First-principles data

| Compound | Symmetry | Theory | Remark | Result | experiment |
|---|---|---|---|---|---|
| MgSnAsP | I2_12_12_1 | r2SCAN meta-GGA | - | phononic thermal conductivity κ_ph parallel to the crystallographic a axis at 300 K from the BTE at the r2SCAN level 12.85 W/(m K); lattice contribution to the thermal conductivity along b at 300 K (Boltzmann transport, r2SCAN meta-GGA) 13.40 W/(m K); c-axis κ_lat at 300 K from first-principles Boltzmann transport (r²SCAN) 13.89 W/(m K); phonon mean free path at which the normalized cumulative κ_L reaches 0.5 (BTE with r2SCAN, T = 300 K) 217.6 nm; average lattice thermal conductivity κ_L at 300 K without isotope scattering (Boltzmann transport equation, r2SCAN) 13.80 W/(m K); proportion of heat-carrying phonon scattering due to four-phonon interactions in an r2SCAN BTE calculation at 300 K 8.0 % | - |
| ordered AuTe0.5S0.5 | Cm | r²SCAN+rVV10 | without scattering by electrons | phononic thermal conductivity κ_ph parallel to the crystallographic a axis at 300 K from the BTE at the r2SCAN level 1.90 W/(m K); lattice contribution to the thermal conductivity along b at 300 K (Boltzmann transport, r2SCAN meta-GGA) 9.30 W/(m K); c-axis κ_lat at 300 K from first-principles Boltzmann transport (r²SCAN) 4.94 W/(m K); average lattice thermal conductivity κ_L at 300 K without isotope scattering (Boltzmann transport equation, r2SCAN) 5.31 W/(m K); largest eigenvalue of κ_lat (r2SCAN, phonon BTE, T = 300 K) 9.30 W/(m K) | - |
| melilite-type Y2Be2SiO7 | - | r2SCAN meta-GGA | - | phononic thermal conductivity κ_ph parallel to the crystallographic a axis at 300 K from the BTE at the r2SCAN level 7.42 W/(m K); lattice contribution to the thermal conductivity along b at 300 K (Boltzmann transport, r2SCAN meta-GGA) 7.42 W/(m K); c-axis κ_lat at 300 K from first-principles Boltzmann transport (r²SCAN) 8.24 W/(m K); phonon mean free path at which the normalized cumulative κ_L reaches 0.5 (BTE with r2SCAN, T = 300 K) 68.5 nm; average lattice thermal conductivity κ_L at 300 K without isotope scattering (Boltzmann transport equation, r2SCAN) 7.71 W/(m K); proportion of heat-carrying phonon scattering due to four-phonon interactions in an r2SCAN BTE calculation at 300 K 5.1 % | - |
| ZnSnAsP | I2_12_12_1 | r2SCAN meta-GGA | - | phononic thermal conductivity κ_ph parallel to the crystallographic a axis at 300 K from the BTE at the r2SCAN level 24.03 W/(m K); lattice contribution to the thermal conductivity along b at 300 K (Boltzmann transport, r2SCAN meta-GGA) 25.03 W/(m K); c-axis κ_lat at 300 K from first-principles Boltzmann transport (r²SCAN) 22.66 W/(m K); phonon mean free path at which the normalized cumulative κ_L reaches 0.5 (BTE with r2SCAN, T = 300 K) 695.0 nm; average lattice thermal conductivity κ_L at 300 K without isotope scattering (Boltzmann transport equation, r2SCAN) 24.71 W/(m K); proportion of heat-carrying phonon scattering due to four-phonon interactions in an r2SCAN BTE calculation at 300 K 10.6 % | ZnSnAsP (alloy, I-42d): thermal conductivity 2.3 W/(m K) (300 K, flash thermal diffusivity) |
| SrMg14ZnO16 | I4/mmm | r2SCAN meta-GGA | - | phononic thermal conductivity κ_ph parallel to the crystallographic a axis at 300 K from the BTE at the r2SCAN level 9.58 W/(m K); lattice contribution to the thermal conductivity along b at 300 K (Boltzmann transport, r2SCAN meta-GGA) 9.58 W/(m K); c-axis κ_lat at 300 K from first-principles Boltzmann transport (r²SCAN) 9.79 W/(m K); phonon mean free path at which the normalized cumulative κ_L reaches 0.5 (BTE with r2SCAN, T = 300 K) 65.5 nm; average lattice thermal conductivity κ_L at 300 K without isotope scattering (Boltzmann transport equation, r2SCAN) 9.82 W/(m K); proportion of heat-carrying phonon scattering due to four-phonon interactions in an r2SCAN BTE calculation at 300 K 7.3 % | - |
| GaAl2N3 | Cm | r2SCAN meta-GGA | - | phononic thermal conductivity κ_ph parallel to the crystallographic a axis at 300 K from the BTE at the r2SCAN level 110.27 W/(m K); lattice contribution to the thermal conductivity along b at 300 K (Boltzmann transport, r2SCAN meta-GGA) 155.99 W/(m K); c-axis κ_lat at 300 K from first-principles Boltzmann transport (r²SCAN) 116.51 W/(m K); phonon mean free path at which the normalized cumulative κ_L reaches 0.5 (BTE with r2SCAN, T = 300 K) 624.8 nm; average lattice thermal conductivity κ_L at 300 K without isotope scattering (Boltzmann transport equation, r2SCAN) 134.59 W/(m K); proportion of heat-carrying phonon scattering due to four-phonon interactions in an r2SCAN BTE calculation at 300 K 1.9 % | - |
| Ca2Y2O5 | Cmce | r2SCAN meta-GGA | - | phononic thermal conductivity κ_ph parallel to the crystallographic a axis at 300 K from the BTE at the r2SCAN level 3.48 W/(m K); lattice contribution to the thermal conductivity along b at 300 K (Boltzmann transport, r2SCAN meta-GGA) 2.96 W/(m K); c-axis κ_lat at 300 K from first-principles Boltzmann transport (r²SCAN) 3.67 W/(m K); phonon mean free path at which the normalized cumulative κ_L reaches 0.5 (BTE with r2SCAN, T = 300 K) 11.3 nm; average lattice thermal conductivity κ_L at 300 K without isotope scattering (Boltzmann transport equation, r2SCAN) 3.37 W/(m K); proportion of heat-carrying phonon scattering due to four-phonon interactions in an r2SCAN BTE calculation at 300 K 10.4 % | - |
| CaSnTeO6 | P312 | r2SCAN meta-GGA | - | phononic thermal conductivity κ_ph parallel to the crystallographic a axis at 300 K from the BTE at the r2SCAN level 12.55 W/(m K); lattice contribution to the thermal conductivity along b at 300 K (Boltzmann transport, r2SCAN meta-GGA) 12.55 W/(m K); c-axis κ_lat at 300 K from first-principles Boltzmann transport (r²SCAN) 5.20 W/(m K); phonon mean free path at which the normalized cumulative κ_L reaches 0.5 (BTE with r2SCAN, T = 300 K) 41.3 nm; average lattice thermal conductivity κ_L at 300 K without isotope scattering (Boltzmann transport equation, r2SCAN) 10.35 W/(m K); proportion of heat-carrying phonon scattering due to four-phonon interactions in an r2SCAN BTE calculation at 300 K 3.7 % | - |
| SrCu2GeSe4 | Ama2 | r2SCAN meta-GGA | - | phononic thermal conductivity κ_ph parallel to the crystallographic a axis at 300 K from the BTE at the r2SCAN level 1.44 W/(m K); lattice contribution to the thermal conductivity along b at 300 K (Boltzmann transport, r2SCAN meta-GGA) 1.00 W/(m K); c-axis κ_lat at 300 K from first-principles Boltzmann transport (r²SCAN) 1.49 W/(m K); phonon mean free path at which the normalized cumulative κ_L reaches 0.5 (BTE with r2SCAN, T = 300 K) 30.8 nm; average lattice thermal conductivity κ_L at 300 K without isotope scattering (Boltzmann transport equation, r2SCAN) 1.32 W/(m K); proportion of heat-carrying phonon scattering due to four-phonon interactions in an r2SCAN BTE calculation at 300 K 6.8 % | - |
| NaScS2 | R-3m | r2SCAN meta-GGA | - | phononic thermal conductivity κ_ph parallel to the crystallographic a axis at 300 K from the BTE at the r2SCAN level 8.04 W/(m K); lattice contribution to the thermal conductivity along b at 300 K (Boltzmann transport, r2SCAN meta-GGA) 8.04 W/(m K); c-axis κ_lat at 300 K from first-principles Boltzmann transport (r²SCAN) 3.25 W/(m K); phonon mean free path at which the normalized cumulative κ_L reaches 0.5 (BTE with r2SCAN, T = 300 K) 13.4 nm; average lattice thermal conductivity κ_L at 300 K without isotope scattering (Boltzmann transport equation, r2SCAN) 6.48 W/(m K); proportion of heat-carrying phonon scattering due to four-phonon interactions in an r2SCAN BTE calculation at 300 K 15.0 % | - |
| ordered Mg0.5Hg0.25Zn0.25Se | I-42m | r²SCAN+rVV10 | - | phononic thermal conductivity κ_ph parallel to the crystallographic a axis at 300 K from the BTE at the r2SCAN level 2.50 W/(m K); lattice contribution to the thermal conductivity along b at 300 K (Boltzmann transport, r2SCAN meta-GGA) 2.50 W/(m K); c-axis κ_lat at 300 K from first-principles Boltzmann transport (r²SCAN) 2.05 W/(m K); phonon mean free path at which the normalized cumulative κ_L reaches 0.5 (BTE with r2SCAN, T = 300 K) 30.3 nm; average lattice thermal conductivity κ_L at 300 K without isotope scattering (Boltzmann transport equation, r2SCAN) 2.40 W/(m K); proportion of heat-carrying phonon scattering due to four-phonon interactions in an r2SCAN BTE calculation at 300 K 26.0 % | - |
| ilmenite CdTiO3 | R-3 | r²SCAN+rVV10 | - | phononic thermal conductivity κ_ph parallel to the crystallographic a axis at 300 K from the BTE at the r2SCAN level 7.04 W/(m K); lattice contribution to the thermal conductivity along b at 300 K (Boltzmann transport, r2SCAN meta-GGA) 7.04 W/(m K); c-axis κ_lat at 300 K from first-principles Boltzmann transport (r²SCAN) 6.01 W/(m K); phonon mean free path at which the normalized cumulative κ_L reaches 0.5 (BTE with r2SCAN, T = 300 K) 60.9 nm; average lattice thermal conductivity κ_L at 300 K without isotope scattering (Boltzmann transport equation, r2SCAN) 6.77 W/(m K); proportion of heat-carrying phonon scattering due to four-phonon interactions in an r2SCAN BTE calculation at 300 K 8.2 % | - |
| SrTi2O5 | Pmmn | r2SCAN meta-GGA | - | phononic thermal conductivity κ_ph parallel to the crystallographic a axis at 300 K from the BTE at the r2SCAN level 10.96 W/(m K); lattice contribution to the thermal conductivity along b at 300 K (Boltzmann transport, r2SCAN meta-GGA) 6.08 W/(m K); c-axis κ_lat at 300 K from first-principles Boltzmann transport (r²SCAN) 4.58 W/(m K); phonon mean free path at which the normalized cumulative κ_L reaches 0.5 (BTE with r2SCAN, T = 300 K) 21.7 nm; average lattice thermal conductivity κ_L at 300 K without isotope scattering (Boltzmann transport equation, r2SCAN) 7.25 W/(m K); proportion of heat-carrying phonon scattering due to four-phonon interactions in an r2SCAN BTE calculation at 300 K 4.9 % | - |
| GaSiO3 | P-31m | r2SCAN meta-GGA | - | phononic thermal conductivity κ_ph parallel to the crystallographic a axis at 300 K from the BTE at the r2SCAN level 29.23 W/(m K); lattice contribution to the thermal conductivity along b at 300 K (Boltzmann transport, r2SCAN meta-GGA) 29.23 W/(m K); c-axis κ_lat at 300 K from first-principles Boltzmann transport (r²SCAN) 28.87 W/(m K); phonon mean free path at which the normalized cumulative κ_L reaches 0.5 (BTE with r2SCAN, T = 300 K) 273.9 nm; average lattice thermal conductivity κ_L at 300 K without isotope scattering (Boltzmann transport equation, r2SCAN) 29.40 W/(m K); proportion of heat-carrying phonon scattering due to four-phonon interactions in an r2SCAN BTE calculation at 300 K 4.0 % | - |
| PbS2 | P6_3mc | r²SCAN+rVV10 | - | phononic thermal conductivity κ_ph parallel to the crystallographic a axis at 300 K from the BTE at the r2SCAN level 5.43 W/(m K); lattice contribution to the thermal conductivity along b at 300 K (Boltzmann transport, r2SCAN meta-GGA) 5.43 W/(m K); c-axis κ_lat at 300 K from first-principles Boltzmann transport (r²SCAN) 1.15 W/(m K); phonon mean free path at which the normalized cumulative κ_L reaches 0.5 (BTE with r2SCAN, T = 300 K) 26.2 nm; average lattice thermal conductivity κ_L at 300 K without isotope scattering (Boltzmann transport equation, r2SCAN) 4.02 W/(m K); proportion of heat-carrying phonon scattering due to four-phonon interactions in an r2SCAN BTE calculation at 300 K 7.4 % | - |
| ordered Mg0.75Zn0.25Se | P-43m | r2SCAN meta-GGA | - | phononic thermal conductivity κ_ph parallel to the crystallographic a axis at 300 K from the BTE at the r2SCAN level 16.24 W/(m K); lattice contribution to the thermal conductivity along b at 300 K (Boltzmann transport, r2SCAN meta-GGA) 16.24 W/(m K); c-axis κ_lat at 300 K from first-principles Boltzmann transport (r²SCAN) 16.24 W/(m K); phonon mean free path at which the normalized cumulative κ_L reaches 0.5 (BTE with r2SCAN, T = 300 K) 132.3 nm; average lattice thermal conductivity κ_L at 300 K without isotope scattering (Boltzmann transport equation, r2SCAN) 17.41 W/(m K); proportion of heat-carrying phonon scattering due to four-phonon interactions in an r2SCAN BTE calculation at 300 K 14.6 % | - |
| ordered MgSnAs0.5P1.5 | C2 | r²SCAN+rVV10 | - | phononic thermal conductivity κ_ph parallel to the crystallographic a axis at 300 K from the BTE at the r2SCAN level 15.72 W/(m K); lattice contribution to the thermal conductivity along b at 300 K (Boltzmann transport, r2SCAN meta-GGA) 12.76 W/(m K); c-axis κ_lat at 300 K from first-principles Boltzmann transport (r²SCAN) 13.90 W/(m K); phonon mean free path at which the normalized cumulative κ_L reaches 0.5 (BTE with r2SCAN, T = 300 K) 214.9 nm; average lattice thermal conductivity κ_L at 300 K without isotope scattering (Boltzmann transport equation, r2SCAN) 14.78 W/(m K); proportion of heat-carrying phonon scattering due to four-phonon interactions in an r2SCAN BTE calculation at 300 K 8.0 % | - |
| AgCd2AlSe4 | I-42m | r²SCAN+rVV10 | - | phononic thermal conductivity κ_ph parallel to the crystallographic a axis at 300 K from the BTE at the r2SCAN level 1.61 W/(m K); lattice contribution to the thermal conductivity along b at 300 K (Boltzmann transport, r2SCAN meta-GGA) 1.61 W/(m K); c-axis κ_lat at 300 K from first-principles Boltzmann transport (r²SCAN) 1.67 W/(m K); phonon mean free path at which the normalized cumulative κ_L reaches 0.5 (BTE with r2SCAN, T = 300 K) 78.2 nm; average lattice thermal conductivity κ_L at 300 K without isotope scattering (Boltzmann transport equation, r2SCAN) 1.64 W/(m K); proportion of heat-carrying phonon scattering due to four-phonon interactions in an r2SCAN BTE calculation at 300 K 34.0 % | - |
| Hf2ZrN4 | Cmcm | r2SCAN meta-GGA | - | phononic thermal conductivity κ_ph parallel to the crystallographic a axis at 300 K from the BTE at the r2SCAN level 19.64 W/(m K); lattice contribution to the thermal conductivity along b at 300 K (Boltzmann transport, r2SCAN meta-GGA) 9.60 W/(m K); c-axis κ_lat at 300 K from first-principles Boltzmann transport (r²SCAN) 8.22 W/(m K); phonon mean free path at which the normalized cumulative κ_L reaches 0.5 (BTE with r2SCAN, T = 300 K) 18.3 nm; average lattice thermal conductivity κ_L at 300 K without isotope scattering (Boltzmann transport equation, r2SCAN) 12.64 W/(m K); four-phonon contribution to the total scattering rate of heat-carrying phonons at 300 K (r2SCAN) 10.76 % | - |
| antiperovskite Ca3SnO | - | r2SCAN meta-GGA | - | phononic thermal conductivity κ_ph parallel to the crystallographic a axis at 300 K from the BTE at the r2SCAN level 6.84 W/(m K); lattice contribution to the thermal conductivity along b at 300 K (Boltzmann transport, r2SCAN meta-GGA) 6.84 W/(m K); c-axis κ_lat at 300 K from first-principles Boltzmann transport (r²SCAN) 6.84 W/(m K); phonon mean free path at which the normalized cumulative κ_L reaches 0.5 (BTE with r2SCAN, T = 300 K) 12.8 nm; average lattice thermal conductivity κ_L at 300 K without isotope scattering (Boltzmann transport equation, r2SCAN) 7.01 W/(m K); proportion of heat-carrying phonon scattering due to four-phonon interactions in an r2SCAN BTE calculation at 300 K 10.3 % | Ca3SnO (Pm-3m): thermal conductivity 1.7 W/(m K) (polycrystal, doped, 290 K, four-contact measurement) |
| Y3SbO7 | Cmcm | r2SCAN meta-GGA | - | phononic thermal conductivity κ_ph parallel to the crystallographic a axis at 300 K from the BTE at the r2SCAN level 1.98 W/(m K); lattice contribution to the thermal conductivity along b at 300 K (Boltzmann transport, r2SCAN meta-GGA) 1.83 W/(m K); c-axis κ_lat at 300 K from first-principles Boltzmann transport (r²SCAN) 3.10 W/(m K); phonon mean free path at which the normalized cumulative κ_L reaches 0.5 (BTE with r2SCAN, T = 300 K) 7.9 nm; average lattice thermal conductivity κ_L at 300 K without isotope scattering (Boltzmann transport equation, r2SCAN) 2.31 W/(m K); proportion of heat-carrying phonon scattering due to four-phonon interactions in an r2SCAN BTE calculation at 300 K 21.5 % | - |
| GeSbS | P-1 | r²SCAN+rVV10 | - | phononic thermal conductivity κ_ph parallel to the crystallographic a axis at 300 K from the BTE at the r2SCAN level 3.29 W/(m K); lattice contribution to the thermal conductivity along b at 300 K (Boltzmann transport, r2SCAN meta-GGA) 8.36 W/(m K); c-axis κ_lat at 300 K from first-principles Boltzmann transport (r²SCAN) 2.42 W/(m K); phonon mean free path at which the normalized cumulative κ_L reaches 0.5 (BTE with r2SCAN, T = 300 K) 40.2 nm; average lattice thermal conductivity κ_L at 300 K without isotope scattering (Boltzmann transport equation, r2SCAN) 4.43 W/(m K); proportion of heat-carrying phonon scattering due to four-phonon interactions in an r2SCAN BTE calculation at 300 K 14.2 % | - |
| MgGeP2 | I-42d | r2SCAN meta-GGA | - | phononic thermal conductivity κ_ph parallel to the crystallographic a axis at 300 K from the BTE at the r2SCAN level 22.61 W/(m K); lattice contribution to the thermal conductivity along b at 300 K (Boltzmann transport, r2SCAN meta-GGA) 22.61 W/(m K); c-axis κ_lat at 300 K from first-principles Boltzmann transport (r²SCAN) 25.86 W/(m K); phonon mean free path at which the normalized cumulative κ_L reaches 0.5 (BTE with r2SCAN, T = 300 K) 195.3 nm; average lattice thermal conductivity κ_L at 300 K without isotope scattering (Boltzmann transport equation, r2SCAN) 25.03 W/(m K); proportion of heat-carrying phonon scattering due to four-phonon interactions in an r2SCAN BTE calculation at 300 K 6.3 % | - |
| In6WO12 | R-3 | r2SCAN meta-GGA | - | phononic thermal conductivity κ_ph parallel to the crystallographic a axis at 300 K from the BTE at the r2SCAN level 3.23 W/(m K); lattice contribution to the thermal conductivity along b at 300 K (Boltzmann transport, r2SCAN meta-GGA) 3.23 W/(m K); c-axis κ_lat at 300 K from first-principles Boltzmann transport (r²SCAN) 4.06 W/(m K); phonon mean free path at which the normalized cumulative κ_L reaches 0.5 (BTE with r2SCAN, T = 300 K) 37.0 nm; average lattice thermal conductivity κ_L at 300 K without isotope scattering (Boltzmann transport equation, r2SCAN) 3.51 W/(m K); proportion of heat-carrying phonon scattering due to four-phonon interactions in an r2SCAN BTE calculation at 300 K 7.1 % | - |
| HgCd2Te3 | Cc | r²SCAN+rVV10 | - | phononic thermal conductivity κ_ph parallel to the crystallographic a axis at 300 K from the BTE at the r2SCAN level 0.90 W/(m K); lattice contribution to the thermal conductivity along b at 300 K (Boltzmann transport, r2SCAN meta-GGA) 0.80 W/(m K); c-axis κ_lat at 300 K from first-principles Boltzmann transport (r²SCAN) 0.92 W/(m K); phonon mean free path at which the normalized cumulative κ_L reaches 0.5 (BTE with r2SCAN, T = 300 K) 43.1 nm; average lattice thermal conductivity κ_L at 300 K without isotope scattering (Boltzmann transport equation, r2SCAN) 0.87 W/(m K); proportion of heat-carrying phonon scattering due to four-phonon interactions in an r2SCAN BTE calculation at 300 K 33.6 % | - |
| RaSr2O3 | P-3m1 | r2SCAN meta-GGA | - | phononic thermal conductivity κ_ph parallel to the crystallographic a axis at 300 K from the BTE at the r2SCAN level 2.93 W/(m K); lattice contribution to the thermal conductivity along b at 300 K (Boltzmann transport, r2SCAN meta-GGA) 2.93 W/(m K); c-axis κ_lat at 300 K from first-principles Boltzmann transport (r²SCAN) 2.40 W/(m K); phonon mean free path at which the normalized cumulative κ_L reaches 0.5 (BTE with r2SCAN, T = 300 K) 11.1 nm; average lattice thermal conductivity κ_L at 300 K without isotope scattering (Boltzmann transport equation, r2SCAN) 2.76 W/(m K); proportion of heat-carrying phonon scattering due to four-phonon interactions in an r2SCAN BTE calculation at 300 K 10.7 % | - |
| Ruddlesden-Popper K3Zn2F7 | - | r2SCAN meta-GGA | - | phononic thermal conductivity κ_ph parallel to the crystallographic a axis at 300 K from the BTE at the r2SCAN level 2.37 W/(m K); lattice contribution to the thermal conductivity along b at 300 K (Boltzmann transport, r2SCAN meta-GGA) 2.37 W/(m K); c-axis κ_lat at 300 K from first-principles Boltzmann transport (r²SCAN) 1.40 W/(m K); phonon mean free path at which the normalized cumulative κ_L reaches 0.5 (BTE with r2SCAN, T = 300 K) 6.3 nm; average lattice thermal conductivity κ_L at 300 K without isotope scattering (Boltzmann transport equation, r2SCAN) 2.05 W/(m K); proportion of heat-carrying phonon scattering due to four-phonon interactions in an r2SCAN BTE calculation at 300 K 20.4 % | - |
| Ca3SiN3 | R-3 | r2SCAN meta-GGA | - | phononic thermal conductivity κ_ph parallel to the crystallographic a axis at 300 K from the BTE at the r2SCAN level 8.11 W/(m K); lattice contribution to the thermal conductivity along b at 300 K (Boltzmann transport, r2SCAN meta-GGA) 8.11 W/(m K); c-axis κ_lat at 300 K from first-principles Boltzmann transport (r²SCAN) 7.31 W/(m K); phonon mean free path at which the normalized cumulative κ_L reaches 0.5 (BTE with r2SCAN, T = 300 K) 54.5 nm; average lattice thermal conductivity κ_L at 300 K without isotope scattering (Boltzmann transport equation, r2SCAN) 7.92 W/(m K); proportion of heat-carrying phonon scattering due to four-phonon interactions in an r2SCAN BTE calculation at 300 K 3.4 % | - |
| PrZnSbO | P4/nmm | r2SCAN meta-GGA | - | phononic thermal conductivity κ_ph parallel to the crystallographic a axis at 300 K from the BTE at the r2SCAN level 4.43 W/(m K); lattice contribution to the thermal conductivity along b at 300 K (Boltzmann transport, r2SCAN meta-GGA) 4.43 W/(m K); c-axis κ_lat at 300 K from first-principles Boltzmann transport (r²SCAN) 1.88 W/(m K); phonon mean free path at which the normalized cumulative κ_L reaches 0.5 (BTE with r2SCAN, T = 300 K) 13.2 nm; average lattice thermal conductivity κ_L at 300 K without isotope scattering (Boltzmann transport equation, r2SCAN) 3.60 W/(m K); proportion of heat-carrying phonon scattering due to four-phonon interactions in an r2SCAN BTE calculation at 300 K 12.0 % | - |
| SrTeO3 | R-3 | r2SCAN meta-GGA | - | phononic thermal conductivity κ_ph parallel to the crystallographic a axis at 300 K from the BTE at the r2SCAN level 0.87 W/(m K); lattice contribution to the thermal conductivity along b at 300 K (Boltzmann transport, r2SCAN meta-GGA) 0.87 W/(m K); c-axis κ_lat at 300 K from first-principles Boltzmann transport (r²SCAN) 1.03 W/(m K); phonon mean free path at which the normalized cumulative κ_L reaches 0.5 (BTE with r2SCAN, T = 300 K) 11.5 nm; average lattice thermal conductivity κ_L at 300 K without isotope scattering (Boltzmann transport equation, r2SCAN) 0.92 W/(m K); proportion of heat-carrying phonon scattering due to four-phonon interactions in an r2SCAN BTE calculation at 300 K 29.2 % | - |
| ordered Mg0.4Cd0.6Te0.2S0.8 | I-4m2 | r²SCAN+rVV10 | - | phononic thermal conductivity κ_ph parallel to the crystallographic a axis at 300 K from the BTE at the r2SCAN level 5.04 W/(m K); lattice contribution to the thermal conductivity along b at 300 K (Boltzmann transport, r2SCAN meta-GGA) 5.04 W/(m K); c-axis κ_lat at 300 K from first-principles Boltzmann transport (r²SCAN) 1.84 W/(m K); phonon mean free path at which the normalized cumulative κ_L reaches 0.5 (BTE with r2SCAN, T = 300 K) 29.1 nm; average lattice thermal conductivity κ_L at 300 K without isotope scattering (Boltzmann transport equation, r2SCAN) 4.07 W/(m K); proportion of heat-carrying phonon scattering due to four-phonon interactions in an r2SCAN BTE calculation at 300 K 20.7 % | - |
| delta1-LiZnPO4 | - | r2SCAN meta-GGA | - | phononic thermal conductivity κ_ph parallel to the crystallographic a axis at 300 K from the BTE at the r2SCAN level 6.28 W/(m K); lattice contribution to the thermal conductivity along b at 300 K (Boltzmann transport, r2SCAN meta-GGA) 8.27 W/(m K); c-axis κ_lat at 300 K from first-principles Boltzmann transport (r²SCAN) 7.55 W/(m K); phonon mean free path at which the normalized cumulative κ_L reaches 0.5 (BTE with r2SCAN, T = 300 K) 82.3 nm; average lattice thermal conductivity κ_L at 300 K without isotope scattering (Boltzmann transport equation, r2SCAN) 7.49 W/(m K); proportion of heat-carrying phonon scattering due to four-phonon interactions in an r2SCAN BTE calculation at 300 K 12.3 % | - |